[LAK] ZrHf4CN4 in R3m, No. 160: density of states within about 0.2 eV of the Fermi energy = 0.298 states/eV per atom
[PW91] Mn2Ni2N in Cmmm: density of states within about 0.2 eV of the Fermi energy = 0.739 states/eV per atom, spin polarization P close to the Fermi level = -26.54 %, largest single-site spin moment (m_max) = 2.653 Bohr magnetons
[DFT (PBE)] BiHg2Cl in R3m, No. 160: V/N = 38.3 Å³/atom
[DFT (PBEsol)] Sn2PbBaO6 in P4/mmm, No. 123: formation enthalpy = -1.90 eV/atom
[DFT (PBEsol)] V6SiGe in P-6m2: V/N = 13.0 Å³/atom
[DFT (PBE)] IrFe2OsTa4 in R-3m, No. 166, -3.6% strain along the [0001] axis, no transverse cell relaxation: density of states within about 0.2 eV of the Fermi energy = 0.809 states/eV per atom, spin polarization P close to the Fermi level = 28.22 %, largest single-site spin moment (m_max) = 1.712 Bohr magnetons, strain-induced change in total energy = 24.43 meV atom⁻¹, stress along the uniaxial loading direction (positive for tension) = -14.79 GPa
[DFT (PBEsol)] TiMg2SiO6 in R3, No. 146: electron band mass = 2.02 m_e
[DFT (PBEsol)] tellurium-I: V/N = 32.0 Å³/atom; vs experiment: volume 33.94 Å³/atom (diffraction)
[SCAN] ordered Sn0.5Si0.5O2 in Pmn21, No. 31: formation enthalpy = -2.30 eV/atom
[r2SCAN+rVV10] MoWSe2Te2 in P21/m, No. 11: density of states within about 0.4 eV of the Fermi energy = 0.260 states/eV per atom
[DFT (PBE)] Al8Mn4La in I4/mmm, No. 139: lattice parameter a = 8.981 Å, length of lattice vector c = 5.076 Å; vs experiment: a = 9.02, c = 5.16 Å (ThMn12 type)
[DFT (r2SCAN)] dizirconium carbide in R-3m, No. 166, with the lattice vectors of Ti2C: density of states within about 0.2 eV of the Fermi energy = 0.307 states/eV per atom, ⟨v_F⟩ = 5.201 10⁵ m/s
[PBE+D3(BJ)] VNb3Se8 in P3m1, No. 156: density of states within about 0.4 eV of the Fermi energy = 0.650 states/eV per atom, spin polarization P close to the Fermi level = -8.52 %, largest single-site spin moment (m_max) = 0.833 Bohr magnetons
[HSE06@PBE] ordered Mg0.25Zn0.75O in P3m1, No. 156: calculated E_g^dir = 2.989 eV; vs experiment: Mg0.25Zn0.75O (alloy, P63mc): band gap 3.83 eV (film, optical absorption)
[PBE+U] Fe7Li5O12 in C2, No. 5: lattice parameter a = 5.157 Å, b-axis length = 8.995 Å, length of lattice vector c = 9.878 Å, lattice angle β of the conventional cell = 100.6 °
[DFT (r2SCAN)] Mn3PtO in P-4m2, +0.8% uniaxial strain along [110]: calculated band-gap energy = 0.00 eV
[DFT (PBE)] ordered In0.25Ga0.75Sb in R3m, No. 160, with the lattice vectors of InAl3Sb4: lowest optical phonon frequency at Γ (imaginary shown as negative) = 30.66 cm^-1
[DFT (PBEsol)] dipotassium trisulfide in Cmc21, No. 36, under biaxial strain of -3% in the (001) plane: maximum first-shell K–neighbour separation r_max = 3.720 Å, strain component in the direction normal to (001) = 3.087 %
[DFT (r2SCAN)] ordered NiSn0.75Si0.25 in Pm, No. 6, under biaxial strain of -1.5% in the (010) plane: lattice parameter a = 5.658 Å, b-axis length = 3.684 Å, length of lattice vector c = 5.915 Å, calculated density = 8.338 g cm⁻³, mean nearest-neighbour (NN) spacing = 2.417 Å, shortest center-to-vertex distance in the Si coordination polyhedron = 2.250 Å
[PET-OMat-S (machine-learned potential)] NbYLi4N4 in P2/m, No. 10: modulus of rigidity (Hill average) = 96.92 GPa, E_VRH = 228.1 GPa
[RPBE] zinc blende aluminium phosphide: V/N = 21.2 Å³/atom
[PET-OMAD-S (machine-learned potential)] Sn2GeSi in P3m1, +2% uniaxial strain along [0001]: V/N = 27.8 Å³/atom
[WC] HfO2, sheet: harmonic mean of the directional hole effective masses = 1.679 m_e
[PET-OMat-S (machine-learned potential)] B4SbAs2P in P-42m, No. 111: formation enthalpy = 0.07 eV/atom
[DFT (PBEsol)] alpha-titanium in P63/mmc, No. 194, external pressure of 8 GPa: density of states within about 0.2 eV of the Fermi energy = 1.010 states/eV per atom, ⟨v_F⟩ = 2.854 10⁵ m/s, orientationally averaged unscreened plasma frequency = 4.160 eV, ħω_p,ab = 4.103 eV, intraband plasma frequency ω_p (E ∥ c) = 4.272 eV, direction-averaged ρλ = 10.81 10⁻¹⁶ Ω m²; vs experiment: Ti (P63/mmc) at ambient pressure: plasma energy 2.52 eV (Drude fit by eye to infrared optical constants)
[DFT (PBE)] Ni3Au2Ag3Sn4 in P2/m: density of states within about 0.4 eV of the Fermi energy = 0.405 states/eV per atom
[PET-OMat-S (machine-learned potential)] Si4C3Ge in R3m, No. 160 (remark: doubtful: it includes the strain energy of another functional's geometry): formation enthalpy = 0.04 eV/atom
[DFT (PBEsol)] pyrite-type NiS2 in Pa-3: lattice parameter a = 5.523 Å, calculated density = 4.843 g cm⁻³, mean nearest-neighbour (NN) spacing = 2.174 Å; vs experiment: a = 5.676 Å (pyrite), density 4.435 g/cm³ (300 K)
[DFT (r2SCAN)] corundum-type vanadium trioxide in R-3c, No. 167, ferromagnetically ordered: calculated band-gap energy = 0.00 eV; vs experiment: V2O3 (monoclinic, antiferromagnetic insulator, C2/c): band gap 0.75 eV (single crystal, optical conductivity)
[SevenNet-l3i5 (machine-learned potential)] LiEuO2 in R-3m, No. 166: formation enthalpy = -2.30 eV/atom
[DFT (PBEsol)] Mo2WTaN2 in P21/m, No. 11: shortest center-to-vertex distance in the W coordination polyhedron = 2.158 Å, maximum first-shell W–neighbour separation r_max = 2.214 Å
[DFT (LDA)] Sn2Si4C5Ge in Pm, +2.4% uniaxial strain along [100], other dimensions held: density of states within about 0.4 eV of the Fermi energy = 0.104 states/eV per atom